[MVS] strontium thioaluminate [I422]: calculated minimum direct energy gap = 4.778 eV
[r2SCAN] CuSnBaSe3 [P21/m], biaxially strained by +2% in the (010) plane, cell otherwise fixed: mean nearest-neighbor separation = 2.730 Å, distance from selenium to the closest atom in its first coordination shell = 2.427 Å, distance from selenium to the furthest atom in its first coordination sphere = 2.929 Å
[HLE17] CsClF2 [R-3m]: calculated bandgap = 4.19 eV
[PET-OMat-S (machine-learned potential)] CuSbSn [R-3m] (remark: doubtful: it relaxed to a cell whose proportions differ from the given one's by over 8%): average volume per atom = 23.4 Å³/atom
[r²SCAN+D3(BJ)] C7H3F2N [P21/m], at 6 GPa: average volume per atom = 8.9 Å³/atom [observed: C7H3F2N (P21/m) at ambient pressure: volume 11.80 Å³/atom (172 K, diffraction)]
[TPSS] W4Ta3Hf [P4/mmm]: DOS near EF (about ±0.2 eV) = 0.944 states/eV per atom
[r2SCAN] CuAg7 [P4/mmm], (110) biaxial strain, ε = +1%: average volume per atom = 16.7 Å³/atom
[r2SCAN] Nb3C4 [Immm]: theoretical density = 7.418 g cm⁻³, mean nearest-neighbor separation = 1.999 Å, lattice parameter a = 2.953 Å, b = 3.799 Å, unit cell dimension c = 13.04 Å, mean first-shell distance at the C site = 2.053 Å